Computed values

Q: What does DFT (PBEsol) give for AlIn₃Sb₂As₂ in No. 35?
A: The average distance from Sb to its 4 nearest neighbors is 2.755 Å.

Task: estimate the DFT (PBE) result for a Sn substitutional on In (Sn_In) (site 4 of 5) in In₅GaP₆ in No. 156 (6.67% Sn doping).
Answer: unit-cell edge length a 4.185 Å, c-axis lattice parameter 20.37 Å, mean dopant–neighbour distance over the 4 closest atoms 2.587 Å and volume change per atom 0.914 %

Q: What does r2SCAN+SOC give for the SrPtZnGa(112̄0) surface in No. 160 (8.7 Å thick film)?
A: The vacuum work function is 3.56 eV.

Q: What does DFT (r2SCAN) give for the (001) surface of rock-salt BaO in Fm-3m (8.4 Å film)?
A: The E_surf is 0.44 J/m^2.

Task: estimate the DFT (LDA) result for a Sn substitutional on Bi (Sn_Bi) in BiSbS₂I₂ in No. 26 (substituted fraction x = 1/4) (remark: doubtful: it includes the strain energy of another functional's geometry).
Answer: energy of substitution 0.49 eV

Q: What does rev-vdW-DF2 give for CrOCl in No. 59?
A: The ΔH_f is -1.72 eV per atom.
As measured, CrOCl (Pmmn) has a formation enthalpy of -566.47 kJ/mol (298 K).

Q: What does DFT (PBE) give for the (311) surface of Cu in Fm-3m (4.3 Å film)?
A: The vacuum work function is 4.00 eV.
Experimentally, it has a work function of 4.42 eV ((311) face).

Task: estimate the r2SCAN+D3(BJ) result for a sheet of BiSbSTe2 in R3m (1 layer).
Answer: hole effective mass (harmonic mean over directions) 0.283 mₑ

Task: estimate the DFT (PBEsol) result for an As substitutional on S (As_S) (site 1 of 6) in CdZn₅S₆ in No. 156 (substituted fraction x = 1/18) (remark: doubtful).
Answer: energy of substitution 2.38 eV

Q: What does AM05 give for a neutral Al vacancy (site 1 of 4) in ZnAl6SiN8 in Pm (32-atom cell)?
A: The net magnetic moment of the simulation cell (spin only) is 3 μB and the maximum site-projected spin moment is 0.767 μB.

Q: What does LAK give for the ordered AlP₀.₅Sb₀.₅(112̄0) surface in No. 160 (8.3 Å thick film) (remark: doubtful: it includes the strain energy of another functional's geometry)?
A: The E_surf is 0.65 J/m^2.

Q: What does DFT (PBE) give for Fe substituting for Co in Co2Al5 in C2/m (25% Fe)?
A: The unit-cell edge length a is 8.496 Å, the unit-cell edge length b is 3.606 Å, the c-axis lattice parameter is 6.143 Å, the mean dopant–neighbour distance over the 12 closest atoms is 2.661 Å and the volume change per atom is -0.043 %.

Task: estimate the DFT (PBE) result for Sc₆AlInN₈ in No. 6.
Answer: ΔH_f -1.49 eV per atom

Q: What does SCAN give for Mg4AsCl5 in P-62m?
A: The cell volume per atom is 24.7 Å^3/atom.

Q: What does rev-vdW-DF2 give for C substituting for N (site 2 of 2) in BN in P-6m2 (1 in 18)?
A: The energy of substitution is 4.41 eV.

Task: estimate the DFT (PBE) result for In5BN6 in Cm.
Answer: unit-cell edge length a 5.859 Å, unit-cell edge length b 10.27 Å and c-axis lattice parameter 5.833 Å

Q: What does DFT (PBE) give for MnSO₄ in No. 63?
A: The maximum site-projected spin moment is 4.544 μB.
In the lab, MnSO4 (Cmcm) shows an ordered moment of 4.8 μB (orthorhombic, for Mn, 4.2 K).

Task: estimate the DFT (PBEsol) result for a (112̄0) thin film of AlCu (around 8 Å thick, {110} surface in the parent cubic setting, substitutional Ag on the outermost Cu sites).
Answer: nearest-neighbor distance averaged over all atoms 2.584 Å, vertical height h between the lowest and highest atoms 7.111 Å and nearest-neighbour separation between a substitutional atom and the host film 2.586 Å

Task: estimate the DFT (PBE) result for the (110) surface of FeCoMn2 in F-43m (4.0 Å film).
Answer: net spin moment 2.91 μB/atom

Q: What does DFT (LDA) give for a Ge substitutional on Al (Ge_Al) (site 2 of 2) in In₂Al₂PAs₃ in No. 160 (substituted fraction x = 1/8) (remark: doubtful)?
A: The net magnetic moment of the simulation cell (spin only) is 0.244 μB and the maximum site-projected spin moment is 0.029 μB.

Q: What does HSE06@PBE give for a neutral S-site vacancy (V_S) in tetragonal GeS₂ in No. 122 (cell size N_atoms = 30)?
A: The computed maximum gap around the Fermi energy is 2.769 eV and the computed energy gap between occupied and unoccupied states is 2.769 eV.
Experiment gives undoped GeS2 (amorphous) an optical gap of 3.2 eV (298 K, approximate).

Q: What does DFT (r2SCAN) give for Pb₃ZrTi₂O₉ in No. 6?
A: The ΔH_f is -2.63 eV per atom.

Q: What does hybrid DFT (HSE06) give for an atomically thin sheet of Sc₂Se₂Te in No. 166 (2L)?
A: The computed lowest direct band-gap energy E_dir is 2.337 eV.

Task: estimate the B3LYP result for Sr₂ZrTiO₆ in No. 87.
Answer: computed VBM–CBM gap 4.59 eV

Task: estimate the PET-OMat-S (machine-learned potential) result for PbSn4SeTe4 in I4/mmm.
Answer: elastic stiffness c44 9.33 GPa and Poisson's ratio (Voigt–Reuss–Hill average) 0.288

Task: estimate the DFT (PBEsol) result for Pt in Fm-3m.
Answer: N(E) within ~0.4 eV of E_F 1.504 states/eV per atom

Task: estimate the DFT (PBEsol) result for a neutral As-on-Co antisite (As_Co) in CaCo₂As₂ in No. 139 (cell size N_atoms = 25).
Answer: N(E) within ~0.4 eV of E_F 0.646 states/eV per atom, spin polarization near the Fermi level -2.45 %, net magnetic moment of the simulation cell (spin only) 4.563 μB and maximum site-projected spin moment 0.631 μB

Q: What does DFT (LDA) give for PbSiGe2 in P-4m2?
A: The N(E) within ~0.4 eV of E_F is 0.080 states/eV per atom.

Task: estimate the DFT (PBEsol) result for a Na substitutional on Sr (Na_Sr) in SrInAs in No. 156 (11.1% Na doping).
Answer: computed maximum gap around the Fermi energy 0.317 eV and computed energy gap between occupied and unoccupied states 0.000 eV

Task: estimate the DFT (PBE) result for Cu₃ZnPd₂ in No. 164 (remark: doubtful: it includes the strain energy of another functional's geometry).
Answer: ΔH_f -0.15 eV per atom

Task: estimate the DFT (PBE) result for LiAgF₂ in No. 123.
Answer: computed VBM–CBM gap 0.82 eV

Q: What does DFT (PBEsol) give for the (100) surface of CuTiGe in Cmcm (7.5 Å film)?
A: The N(E) within ~0.2 eV of E_F is 0.777 states/eV per atom.